r2SCAN with spin–orbit coupling gives orthorhombic ScNbIr2Bi2 (Pmn2_1) a spin-orbit-induced spin splitting in the valence band of 0.00 meV, a spin-splitting coefficient α$_{VB}$ of 0.29 eV Å, an energy separation of the spin-split conduction bands of 10 meV and a linear spin-splitting coefficient of the conduction band of 0.35 eV Å.

HSE06 gives AgSn$_{2}$(PO$_{4}$)$_{3}$ (R$\bar{3}$) a theoretical band-gap energy of 4.54 eV.

r2SCAN gives La$_{6}$Au$_{5}$Zn (Immm) a theoretical band-gap energy of 0.00 eV.

r2SCAN predicts that Mn$_{2}$PdAu$_{5}$ (Pbam) has a formation enthalpy of -0.27 eV/atom.

r2SCAN with spin–orbit coupling predicts that V$_{3}$Au (Cmmm) has a magnetocrystalline anisotropy coefficient of 0.84 MJ/m³ and a magnetocrystalline anisotropy energy of 0.15 meV per magnetic atom.

r2SCAN predicts that Sc$_{5}$MgAu$_{4}$ (P4/mmm) has a modulus of rigidity (G) of 37.5 GPa, an E-modulus of 98.6 GPa, a Poisson's ratio ν of 0.31, a crystal density of 8.58 g/cm^3, a bulk modulus under hydrostatic loading of 85.9 GPa and a universal anisotropy index A^U of 1.3.

r2SCAN predicts that C15 SmRh$_{2}$ has a formation enthalpy of -0.75 eV/atom. In experiments on SmRh2 (Fd-3m), the formation enthalpy is -197 kJ/mol (by direct synthesis calorimetry).

r2SCAN gives PdAg$_{4}$Au$_{7}$ (P$\bar{1}$) an elastic modulus c$_{11}$ of 186 GPa, an elastic modulus c$_{12}$ of 120 GPa, an elastic modulus c$_{13}$ of 111 GPa, an elastic modulus c$_{22}$ of 181 GPa, an elastic modulus c$_{23}$ of 110 GPa and an elastic modulus c$_{33}$ of 198 GPa.

r2SCAN+rVV10 shifted to the HSE06 gap predicts that KIBr (I4/mmm) has a theoretical onset–gap separation (E$_{onset}$ − E$_{gap}$) of 0.42 eV, an optical absorption edge at 10 μm⁻¹ (direct transitions only) of 3.08 eV, a direct contribution to the absorption coefficient at 589 nm of 0.00 per μm and a photovoltaic efficiency limit of a 0.5 μm film from direct optical transitions of 4.0 %.

r2SCAN gives MgSnSiO$_{5}$ (C2/c) an average Bader charge of Mg of 1.79 e, an average Bader charge of Sn of 2.65 e, an average Bader charge of Si of 3.31 e and an average Bader charge of O of -1.55 e.

r2SCAN+U gives Co$_{3}$(AsO$_{4}$)$_{2}$ (P2$_{1}$/c) a formation enthalpy of -1.44 eV/atom. When Co3(AsO4)2 (phase not stated) is measured, the formation enthalpy is -1864.3 kJ/mol (298.15 K).

r2SCAN predicts that Sr$_{2}$Pt$_{4}$CuSn$_{3}$ (P$\bar{4}$m2) has a minimum platinum–tin bond distance d$_{min}$ of 2.63 angstrom, a minimum platinum–copper bond distance d$_{min}$ of 2.64 angstrom and a minimum strontium–platinum bond distance d$_{min}$ of 3.45 angstrom.

r2SCAN predicts that Ag$_{3}$Zn$_{2}$ (C2/m) has a shortest Zn–Zn bond length of 2.70 angstrom and a minimum silver–zinc bond distance d$_{min}$ of 2.71 angstrom.

r2SCAN gives YbNiC$_{2}$ (Amm2) a 5d orbital population per Yb atom (occupied states) of 1.8, a mean energy of the filled ytterbium 5d states measured from the Fermi level of -4.92 eV, a 4f orbital population per Yb atom (occupied states) of 13.6, a mean energy of the filled ytterbium 4f states measured from the Fermi level of -0.69 eV, a 3d orbital population per Ni atom (occupied states) of 8.7 and a mean energy of the filled nickel 3d states measured from the Fermi level of -2.57 eV.

r2SCAN predicts that TiTa$_{2}$W$_{8}$ (C2/m) has a real part of the dielectric function at 633 nm of -1.4 and an ε″(633 nm) of 24.

r2SCAN gives Ti$_{2}$Pd$_{3}$Au$_{6}$ (C2/m) a real part of the dielectric function at 633 nm of 11 and an ε″(633 nm) of 25.

r2SCAN gives Mn$_{3}$Rh$_{12}$Ir (P4/mmm) a minimum manganese–rhodium bond distance d$_{min}$ of 2.68 angstrom, a minimum rhodium–iridium bond distance d$_{min}$ of 2.68 angstrom and a shortest Rh–Rh bond length of 2.68 angstrom.

r2SCAN predicts that ordered CrAs$_{0.25}$P$_{0.75}$ (Pmm2) has an average Bader volume of Cr of 10.2 Å^3, an average Bader volume of As of 21.0 Å^3 and an average Bader volume of P of 19.5 Å^3.

r2SCAN gives BaPdNp2S4 (Cmcm) an average Bader charge of Ba of 1.46 e, an average Bader charge of Pd of -0.12 e, an average Bader charge of Np of 1.82 e and an average Bader charge of S of -1.25 e.

r2SCAN predicts that HfNbCAs (P6$_{3}$mc) has an ε$_{2}$ at 3 eV excluding the intraband (Drude) term of 14 and an ε$_{2}$ at 5 eV excluding the intraband (Drude) term of 11.

r2SCAN gives LaRhSn (C2/m) a (ρλ)_max (worst transport axis) of 41.6 ×10⁻¹⁶ Ω m².

r2SCAN+U+rVV10 gives CuMoTeO$_{6}$ (P$\bar{4}$2$_{1}$m) a 3d orbital population per Cu atom (occupied states) of 9.1, a centroid of the occupied Cu 3d PDOS (E$_{VBM}$ = 0) of -3.44 eV, a 4d orbital population per Mo atom (occupied states) of 3.4, a centroid of the occupied Mo 4d PDOS (E$_{VBM}$ = 0) of -4.15 eV, a 5s orbital population per Te atom (occupied states) of 1.4 and a centroid of the occupied Te 5s PDOS (E$_{VBM}$ = 0) of -7.80 eV.

r2SCAN+rVV10 predicts that La$_{4}$PtPS$_{2}$ (P2/m) has a reflectivity (450 nm) of 25 %, a reflectivity (550 nm) of 22 %, a reflectivity (633 nm) of 18 % and a reflectivity (650 nm) of 20 %.

r2SCAN+rVV10 gives PdGeTe$_{3}$ (C2/m) an elastic modulus c$_{46}$ of 3.2 GPa.